DFT results

Cd1 Cs2 O6 Se2 (R-3m)
functional: DFT-r2SCAN
remark: doubtful: it includes the strain energy of another functional's geometry
ΔH$_{f}$: -1.41 eV atom⁻¹

Ge2 O3 Zn1 (C2/m)
functional: LAK
theoretical min. direct gap: 2.693 eV

ordered InGa$_{0.5}$Al$_{0.5}$O$_{3}$ (Cm)
functional: HSE06@PBE
theoretical min. direct gap: 3.562 eV

RDP (RbH$_{2}$PO$_{4}$) (I-42d)
functional: DFT-PBE
calculated density: 2.754 g/cm³
avg. NN distance r$_{NN}$: 1.483 Å
a-axis lattice constant: 7.717 Å
c lattice constant: 7.388 Å
shortest Rb nearest-neighbor distance: 3.047 Å
expt.: density = 2.869 g/cm³ (H2_2), a = 7.586, c = 7.254 Å (paraelectric tetragonal, 150 K, 5 K above Curie temperature, neutron diffraction)

Cu2 Li3 O6 Sb1 (C2/m)
functional: AM05
remark: doubtful
average DOS within approximately ±0.4 eV of the Fermi level: 0.474 states/eV per atom

ScBa2Cu3O7 (Pmmm)
functional: SevenNet-0 (machine-learned potential)
ΔH$_{f}$: -1.80 eV atom⁻¹

Hf1 S1 Se1 (P3m1), ε_[11-20] = +2%, uniaxial
functional: PBE+D3(BJ)
lowest ω$_{opt}$(Γ) (< 0 if imaginary): 109.2 cm^-1

MgZnO2 (P3m1), +1.5% biaxial strain in the (0001) plane
functional: DFT-PBE
(0001) out-of-plane strain: -1.637 %

ordered MoTe$_{0.75}$S$_{1.25}$ (Cm), biaxially strained by -0.5% in the (100) plane
functional: PBE+D3(BJ)
effective mass of electrons: 0.58 m₀

TaAs (tantalum arsenide) (I4$_{1}$md)
functional: DFT-PBE
a-axis lattice constant: 3.465 Å
c lattice constant: 11.75 Å
calculated density: 12.05 g/cm³
avg. NN distance r$_{NN}$: 2.624 Å
shortest Ta nearest-neighbor distance: 2.624 Å
expt.: a = 3.435, c = 11.641 Å (body-centred tetragonal NbAs type, literature crystal structure determination)

ordered SnS$_{1.5}$Se$_{0.5}$ (Pm), biaxially strained by +3% in the (100) plane
functional: PBE+D3(BJ)
effective mass of electrons: 0.35 m₀

ZrNbSi$_{2}$ (zirconium niobium silicide) (Pmmm), 10 GPa
functional: DFT-PBEsol
remark: without LO-TO splitting
highest optical phonon frequency at Γ: 420 cm^-1

CdSnAs$_{2}$ (cadmium tin arsenide) (P-4m2)
functional: SevenNet-l3i5 (machine-learned potential)
cell volume per atom: 29.6 Å³/atom

Pb2HfNbO6 (Pmm2, No. 25)
functional: SevenNet-0 (machine-learned potential)
cell volume per atom: 14.3 Å³/atom

Bi1 Ge1 Sb1 Te4, ultrathin sheet, isotropic in-plane strain of +1%
functional: HSE06@PBE
remark: doubtful
CBM depth below vacuum: 4.93 eV

NaAgSc$_{2}$S$_{4}$ (sodium silver scandium sulfide) (C2/m), 1 GPa
functional: DFT-PBEsol
a-axis lattice constant: 14.40 Å
unit-cell parameter b: 3.660 Å
c lattice constant: 6.327 Å
calculated density: 3.869 g/cm³
avg. NN distance r$_{NN}$: 2.589 Å

Pb$_{2}$ZrSnO$_{6}$ (lead zirconium tin oxide) (P4/mmm)
functional: SevenNet-l3i5 (machine-learned potential)
elastic stiffness c44: 64.63 GPa

Bi1 Sb1 Te3, ultrathin sheet, uniaxial strain ε$_{yy}$ = +1.5%, y in-plane and ⊥ shortest lattice vector
functional: DFT (LDA)
CBM depth below vacuum: 3.99 eV

Br1 Ca1 H1 (P4/nmm)
functional: r²SCAN+D3(BJ)
lowest ω$_{opt}$(Γ) (< 0 if imaginary): 83.88 cm^-1

CoIr$_{3}$Sn$_{4}$ intermetallic (R3)
functional: DFT-PBE
electronic DOS g(E$_{F}$): 0.201 states/eV per atom

HfSn3O8 (P-42m), at 6 GPa
functional: DFT-PBEsol
effective mass of electrons: 0.24 m₀

Al1 B3 Ga2 N6 (P3m1)
functional: PBEsol+SOC
theoretical min. direct gap: 2.690 eV

NaAg$_{2}$ intermetallic (Fd-3m)
functional: revPBE
average DOS within approximately ±0.2 eV of the Fermi level: 0.288 states/eV per atom

ordered Cd$_{0.5}$Hg$_{0.5}$S$_{0.5}$Te$_{0.5}$ (R3m)
functional: Stillinger-Weber (force field)
K$_{0}$: 51 GPa